revTPSS gives CsTmCdTe3 (Cmcm) a cell volume per atom of 37.2 Å3/atom. As measured, CsTmCdTe3 (Cmcm) has a volume of 36.54 Å³/atom (293 K, diffraction).